First-principles data

| crystal | symmetry | system | theory | remark | result | measured |
|---|---|---|---|---|---|---|
| cubic BZO | No. 221 | [111] axis strained uniaxially by +0.5% | PBE | - | mean electronic relative permittivity 4.878 | unstrained BaZrO3 (Pm-3m): electronic permittivity 4 |
| hafnium(IV) nitride | No. 220 | - | r2SCAN | - | mean electronic relative permittivity 6.007; long-wavelength refractive index (mean over directions) 2.451; birefringence (extraordinary less ordinary index) 0.000 | - |
| zinc-blende gallium(III) nitride | No. 216 | [111] axis strained uniaxially by +1.5% | LDA | - | mean electronic relative permittivity 6.249 | unstrained GaN (zinc blende, F-43m): electronic permittivity 5.35 (single crystal, 300 K) |
| lithium indium oxide | No. 187 | - | PBE | doubtful | mean electronic relative permittivity 4.799; long-wavelength refractive index (mean over directions) 2.191 | - |
| zinc telluride | No. 216 | (001) in-plane biaxial strain of +1.2% | PBE | doubtful | mean electronic relative permittivity 9.212 | unstrained ZnTe (cubic, F-43m): electronic permittivity 7.3 (300 K) |
| rock-salt MgS | Fm-3m | +3.6% shear strain between [001] and [110] | r2SCAN | - | mean electronic relative permittivity 4.903; long-wavelength refractive index (mean over directions) 2.214 | unstrained MgS (Fm-3m): refractive index 2.268 (at 589 nm, 298 K); unstrained MgS (rock-salt, Fm-3m): electronic permittivity 5.11 |
| CuAlTi2O6 | No. 146 | (0001) in-plane biaxial strain of +2.4% | PBEsol | doubtful | mean electronic relative permittivity 8.963; long-wavelength refractive index (mean over directions) 2.994 | - |
| wurtzite GaP | P63mc | - | PBE | doubtful | mean electronic relative permittivity 10.33; long-wavelength refractive index (mean over directions) 3.214 | GaP (F-43m): electronic permittivity 9.036 (300 K), refractive index 3.2 (optical region) |
| lithium phosphide | No. 191 | - | PBEsol | - | mean electronic relative permittivity 5.317; long-wavelength refractive index (mean over directions) 2.306 | - |
| β-silicon nitride | No. 176 | - | RPBE | - | mean electronic relative permittivity 4.223 | electronic permittivity 4 |
| rock-salt lithium hydride | - | - | LDA | - | mean electronic relative permittivity 4.864; long-wavelength refractive index (mean over directions) 2.205; birefringence (extraordinary less ordinary index) 0.000 | electronic permittivity 3.6 (NaCl type, infrared reflectivity oscillator fit), refractive index 1.9 (prism indices at 436-589 nm extrapolated to infinite wavelength) |
| BSb | F-43m | - | PBE | - | mean electronic relative permittivity 11.45; long-wavelength refractive index (mean over directions) 3.384; birefringence (extraordinary less ordinary index) 0.000 | - |
| Ta2Se5 | No. 59 | - | PBEsol | doubtful | mean electronic relative permittivity 10.18; long-wavelength refractive index (mean over directions) 3.191 | - |
| 3C-silicon carbide | No. 216 | - | PBE+D3 | - | mean electronic relative permittivity 6.983; long-wavelength refractive index (mean over directions) 2.643; birefringence (extraordinary less ordinary index) 0.000 | electronic permittivity 6.52 (3C, 300 K), refractive index 2.63 (β (zincblende), at 671 nm, lithium light); SiC (hexagonal (synthetic moissanite), P63mc): size of the birefringence 0.043 (single crystal, at 589 nm) |
| double perovskite cesium sodium indium chloride | - | (001)-plane biaxial strain: +1.6%, cell clamped out of plane | PBEsol | - | mean electronic relative permittivity 2.918; long-wavelength refractive index (mean over directions) 1.708; birefringence (extraordinary less ordinary index) -0.002 | - |
| K4CdP2 | No. 166 | - | PBEsol | doubtful | mean electronic relative permittivity 4.976; long-wavelength refractive index (mean over directions) 2.231 | - |
| cubic boron nitride | - | - | PBE | - | mean electronic relative permittivity 4.606; long-wavelength refractive index (mean over directions) 2.146; birefringence (extraordinary less ordinary index) 0.000 | electronic permittivity 4.5 (cubic, 300 K), refractive index 2.117 (zincblende, visible range); BN (hexagonal layered (hBN), P63/mmc): size of the birefringence 0.9 (single crystal, at 250 nm, optically negative, imaging spectroscopic ellipsometry) |
| Ba2ZrTiO6 | No. 99 | starting from the P4mm structure | PBE | - | mean electronic relative permittivity 5.250; long-wavelength refractive index (mean over directions) 2.291; birefringence (extraordinary less ordinary index) -0.103 | - |
| AlTaC2 | No. 186 | - | PBEsol | doubtful | mean electronic relative permittivity 13.52 | - |
| CaMg2Sb2 | P-3m1 | +1.2% uniaxial strain along [1-100] | PBE | doubtful | mean electronic relative permittivity 10.71; long-wavelength refractive index (mean over directions) 3.272 | - |
| TiO2 | P3221 | - | PBEsol | - | mean electronic relative permittivity 3.663; long-wavelength refractive index (mean over directions) 1.914; birefringence (extraordinary less ordinary index) 0.036 | TiO2 (phase not stated): refractive index 2.71 (polymorph); TiO2 (rutile, P42/mnm): electronic permittivity 7.37 (weighted mean over directions), size of the birefringence 0.287 (mean value) |
| Ag3I2Br | P-6m2 | - | PBEsol | doubtful | mean electronic relative permittivity 7.226 | - |
| perovskite-type rubidium niobate | No. 38 | - | PBEsol | - | mean electronic relative permittivity 5.381; long-wavelength refractive index (mean over directions) 2.320 | - |
| ZrSiC2 | P3m1 | +1.6% biaxial strain in the (0001) plane | r²SCAN+D3(BJ)-ATM | doubtful | mean electronic relative permittivity 12.43; long-wavelength refractive index (mean over directions) 3.525 | - |